{"compound": "Ti2CN", "space_group": "P4/mmm", "system": "(110) surface, 8.5 Å film", "method": "GGA-PBE", "density of states within about 0.2 eV of the Fermi level [states/eV per atom]": 0.246}
{"compound": "cubic Si7C", "space_group": "P-43m, #215", "method": "GFN1-xTB (tight binding)", "density of states within about 0.4 eV of the Fermi level [states/eV per atom]": 0.213, "shear modulus (Hill average) [GPa]": 51.77, "Young's modulus (Hill average) [GPa]": 133.5, "energy of mixing from C and Si in the Fd-3m structure [meV/atom]": 172.7, "Poisson's ratio (Hill average)": 0.290, "Vickers hardness (empirical estimate) [GPa]": 7.817}
{"compound": "rocksalt BaSe (001) surface", "space_group": "Fm-3m, #225", "system": "film thickness 16.7 Å", "method": "PBE0@PBE", "calculated band gap [eV]": 3.5, "experiment": "bulk BaSe (Fm-3m): band gap = 3.7 eV"}
{"compound": "hexagonal FeTe", "space_group": "P63/mmc", "system": "(10-10) surface, 10.7 Å film", "method": "GGA-PBE", "work function [eV]": 4.6, "experiment": "FeTe (P4/nmm): work function = 4.43 eV (film, 10 layers, (001) face, UPS)"}
{"compound": "hcp Rh", "space_group": "P63/mmc", "system": "(0001) surface, 10.8 Å film", "method": "PET-OMat-S (machine-learned potential)", "surface energy [J/m²]": 2.0}
{"compound": "rhombohedral InAlSbBi (11-20) surface", "space_group": "R3m, #160", "system": "film thickness 4.6 Å", "method": "HSE", "electron affinity [eV]": 3.5}
{"compound": "orthorhombic W2Ta", "space_group": "Fmmm, #69", "method": "EAM (force field)", "volume [Å³ per atom]": 16}
{"compound": "cubic ZrRbCsCl6", "space_group": "F-43m, #216", "method": "HSEsol", "calculated band gap [eV]": 4.9}
{"compound": "triclinic HfGeSi4N8", "space_group": "P1, #1", "method": "PET-MAD-S 1.6 (machine-learned potential)", "energy of formation [eV per atom]": -1.0}
{"compound": "rhombohedral CoCdTe2", "space_group": "R3m, #160", "method": "MACE-MPA-0 (machine-learned potential)", "remark": "not the ground state", "elastic constant C44 [GPa]": 9.36, "Poisson's ratio (Hill average)": 0.341, "longitudinal speed of sound in a polycrystal [km/s]": 2.924, "transverse speed of sound in a polycrystal [km/s]": 1.438, "elastic Debye temperature [K]": 154.4}
{"compound": "hexagonal Zn2CdTe3", "space_group": "P6_3mc, #186", "system": "In_Zn defect (site 1 of 2), 1 in every 12 substituted", "method": "optB88-vdW", "remark": "doubtful: it includes the strain energy of another functional's geometry", "substitution energy [eV]": 0.9}
{"compound": "monoclinic PdPtGeSi", "space_group": "P2_1/m, #11", "method": "GGA-PBE", "lattice constant a [Å]": 5.744, "lattice constant b [Å]": 3.613, "lattice constant c [Å]": 6.173, "density [g/cm³]": 10.43, "mean distance to the nearest neighbour [Å]": 2.467, "β of the conventional cell [°]": 90.35}